When NaTbO<sub>2</sub> in I4<sub>1</sub>/amd, No. 141 is calculated with hybrid DFT (HSE06) (remark: 4f levels left out), the calculated direct band gap is 5.56 eV.
When hexagonal barium cobaltite (u: 10.5, double counting: following, kelvin: 600) is calculated with PBEsol+DMFT at 600 K with U = 10.5 eV, the smaller of the magnetic-ion shares of the valence and conduction band edge states in DMFT, taken as 0 when no gap exists or a wide band sets it is 0.0 %.
We ran DFT (r2SCAN) on AgFeOF<sub>2</sub> in Imma, No. 74 and found that its maximum on-site magnetic moment is 3.74 μB, its saturation magnetic polarisation J<sub>s</sub> is 0.00 T and its energy advantage of parallel spin alignment over the best alternative arrangement is -259 meV per magnetic atom.
We ran r²SCAN+rVV10 on tin disulfide in I-42d, No. 122 and found that its total magnetic moment per atom is 0.00 μB per atom.
When Li3B2O4F in P-1 is calculated with hybrid DFT (HSE06), the calculated direct band gap is 7.46 eV.
We ran DFT (r2SCAN) on ScMgB in P63/mmc (no spin) and found that its average volume per atom is 16.7 A^3/atom.
We ran r²SCANh on Sr2YSbO6 in P21/c and found that its ΔH<sub>f</sub> is -2.95 eV atom⁻¹.
We ran DFT (r2SCAN) on SrCu<sub>2</sub>S<sub>2</sub> in Fmmm, No. 69 and found that its ρ<sub>calc</sub> is 4.67 g/cm³, its decomposition energy (negative if stable) is 105 meV atom⁻¹ and its E<sub>coh</sub> per atom is 4.11 eV atom⁻¹.
When TlVBr3 in P63/mmc is calculated with r²SCAN+U+rVV10, the ΔH<sub>f</sub> is -1.10 eV atom⁻¹.
We ran DFT (r2SCAN) on Y3Fe7Ni2 in R-3m and found that its calculated energy gap is 0.00 eV.
When V3Cr2C2H4 in I4/mmm (no spin) is calculated with DFT (PBE), the ΔH<sub>f</sub> is -0.21 eV atom⁻¹.
We ran r²SCAN+rVV10 on indium antimonide and found that its total magnetic moment per atom is 0.00 μB per atom.
When Zn<sub>4</sub>TlAs<sub>3</sub> in Amm2, No. 38 is calculated with r²SCAN+rVV10, the total magnetic moment per atom is 0.00 μB per atom.
We ran DFT (r2SCAN) on RbSrBiF<sub>6</sub> in P-6, No. 174 and found that its total magnetic moment per atom is 0.00 μB per atom.
When CoAl3 in P42/mnm is calculated with DFT (PBE), the ρ<sub>calc</sub> is 3.79 g/cm³, the decomposition energy (negative if stable) is 22 meV atom⁻¹, the E<sub>coh</sub> per atom is 4.22 eV atom⁻¹ and the density of states at the Fermi level is 0.21 per eV per atom.
We ran DFT (r2SCAN) on EuI2 in Pnma and found that its ΔH<sub>f</sub> is -1.87 eV atom⁻¹. When EuI2 (P21/c) is measured, the formation enthalpy is -574.6 kJ/mol (298 K, Knudsen effusion).